DFT results

Formula & Space group & System & Method & Remark & Result & expt. \\
\hline
zinc blende Si₀.₅Ge₀.₅ & F4̄3m & +2.4% isotropic strain within the (110) plane & PBE & - & mass density 3.642 g cm⁻³; average nearest-neighbour interatomic distance 2.447 Å; minimum first-shell coordination distance d_min of Si 2.447 Å; d_max from Si to its first coordination shell 2.477 Å; εzz (z normal to the (110) plane) -0.918 % & - \\
Ba2FeTaO6 & P4/mmm & +1.5% biaxial strain in the (001) plane & PBE & not the ground state & density of states within about 0.2 eV of the Fermi energy 0.240 states/eV per atom; degree of spin polarisation around EF -54.92 %; maximum local spin moment 3.612 μ_B; energy relative to the unstrained structure 5.162 meV atom⁻¹; average in-plane stress (σxx + σyy)/2 (tensile > 0) 4.058 GPa & - \\
cubic K₃Sb & Fm3̄m & at 3 GPa & PBE & - & lowest zone-center optical phonon frequency (negative if imaginary) 83.31 1/cm & - \\
CrGeTe3 & - & sheet, on the lattice of CrSiTe3 & PBEsol & - & electron affinity (EA) 4.68 eV & - \\
CrFeNiZn & P4mm & - & optB86b-vdW & - & magnetization M 1.51 μ_B/atom & - \\
ordered PbS₀.₅Se₀.₅ & Amm2 & - & HSE06@PBE & - & calculated bandgap 1.21 eV & PbS0.5Se0.5 (alloy, Fm-3m): band gap 0.33 eV (300 K) \\
YTaO4 & P21 & +1.12% shear strain between [001] and [010] & PBE & - & electron effective mass 1.34 m0 & - \\
LaF₃ & Pnma & uniaxially strained by -1% along [100] & PBE & - & cell volume per atom 14.7 Å^3/atom & unstrained LaF3 (P-3c1): volume 13.80 Å³/atom (diffraction) \\
PtCu & Pm3̄m & - & MEAM (force field) & - & cell volume per atom 12.9 Å^3/atom & - \\
Mn₂PI & Cm & uniaxially strained by -3% along [100] & HSE06 & - & calculated smallest direct gap 2.529 eV; maximum local spin moment 4.257 μ_B & - \\
TiMo₃CN₃ & P3m1 & - & LAK & - & density of states within about 0.2 eV of the Fermi energy 0.564 states/eV per atom & - \\
ScTaSe₂Te₂ & P3m1 & - & PBE+D3(BJ) & - & ΔHf -0.77 eV per atom & - \\
InBSb₂ & R3m & - & LAK & - & density of states within about 0.2 eV of the Fermi energy 0.164 states/eV per atom & - \\
rutile SnO₂ & - & -1.6% isotropic strain within the (001) plane & PBEsol & - & lattice constant a 4.697 Å; lattice constant c 3.256 Å; mass density 6.969 g cm⁻³; average nearest-neighbour interatomic distance 2.036 Å; minimum first-shell coordination distance d_min of Sn 2.036 Å; d_max from Sn to its first coordination shell 2.074 Å & unstrained SnO2 (P42/mnm): a = 4.74 Å; unstrained SnO2 (cassiterite, P42/mnm): density 6.993 g/cm³ \\
B₂NP & Cmm2 & at 1.5 GPa & GFN1-xTB (tight binding) & - & calculated bandgap 0.73 eV & - \\
ilmenite-type LiTaO3 & R-3 & +3.6% shear strain between [11-20] and [0001] & HSE06@PBE & - & calculated smallest direct gap 6.316 eV & unstrained LiTaO3 (R3c): smallest direct gap 4.9 eV (298 K) \\